- Al7 Mo3 V2 Zn8 (No. 139): r²SCAN max. atomic moment 0.40 μB, saturation magnetization 0.02 T, magnitude of the spin polarization at the Fermi level 31 %, energy gain of the FM state over the most stable alternative spin configuration 0.0 meV per magnetic atom
- Cs3 Fe1 S3 (No. 189): r²SCAN V/N 37.6 Å3/atom
- B2 Eu1 H2 Rh3 (No. 65): r²SCAN formation enthalpy -0.40 eV/atom
- Ac1 Ni2 Sn2 (No. 11): PBEsol ρ_calc 9.34 g/cm³, N(E_F) 0.69 per eV per atom
- F15 Ni2 Pd3 Rb5 (No. 166): r2SCAN+U ρ_calc 5.13 g/cm³, E_hull (compound itself excluded from the hull) 1 meV per atom
- B1 F1 O1 (No. 29): HSE06 computed band-gap energy 11.19 eV
- Cr1 Ga1 O5 Sr2 (No. 46): r2SCAN+U max. atomic moment 2.41 μB, saturation magnetization 0.00 T, energy gain of the FM state over the most stable alternative spin configuration -74 meV per magnetic atom
- Cd2 Na2 O3 (No. 5): r²SCAN net magnetic moment μ 0.00 Bohr magnetons per atom
- K1 La1 O6 Tc2 (No. 51): r2SCAN+rVV10 V/N 12.3 Å3/atom
- Ca3 Cs1 I6 (No. 2): r2SCAN+rVV10 formation enthalpy -1.68 eV/atom
- Fe1 Na3 O2 (No. 136): r²SCAN ρ_calc 2.71 g/cm³, E_hull (compound itself excluded from the hull) 82 meV per atom, energy of cohesion 3.51 eV/atom
- B2 ZrPt: PBE computed band-gap energy 0.00 eV [lab value: ZrPt (A3): band gap = 0 eV (a metal, no gap)]
- Li7Mn2AgBi4 (Cm): r2SCAN+rVV10 computed band-gap energy 0.84 eV
- Au1 Bi1 Se2 (No. 164): HSEsol formation enthalpy -0.10 eV/atom
- Heusler Co2TiSi: r²SCAN max. atomic moment 1.17 μB, saturation magnetization 0.50 T, magnitude of the spin polarization at the Fermi level 100 %, energy gain of the FM state over the most stable alternative spin configuration 144 meV per magnetic atom [lab value: saturation moment per atom = 0.4725 μB (polycrystal, 2 K, SQUID-VSM saturation magnetization)]
- Na2LaFeO6 (P21/m): r2SCAN+U ρ_calc 4.35 g/cm³, E_hull (compound itself excluded from the hull) 181 meV per atom
- Cl4 O1 Rb2 V1 (No. 99): r2SCAN+U G 9 GPa, Young's modulus E 23 GPa
- Ni1 Re2 W1 (No. 63): r²SCAN dissimilarity of the filled nickel d states to those of palladium 0.48 eV
- As2 Cs2 Pt1 (No. 63): HSEsol formation enthalpy -0.63 eV/atom
- Fe1 O10 Sr9 (No. 166): r2SCAN+U ρ_calc 5.11 g/cm³, E_hull (compound itself excluded from the hull) 56 meV per atom
- Cd2 Mg1 O6 W1 (No. 146): r2SCANh formation enthalpy -2.06 eV/atom
- Cd3 O5 Rb1 Rh1 (No. 160), no spin: r²SCAN computed E_g^dir 0.17 eV
- F7 Fe1 Sn1 (No. 36): PBE ρ_calc 3.51 g/cm³, E_hull (compound itself excluded from the hull) 32 meV per atom, energy of cohesion 4.05 eV/atom
- PtGeS (Pmn21): r²SCAN computed E_g^dir 1.35 eV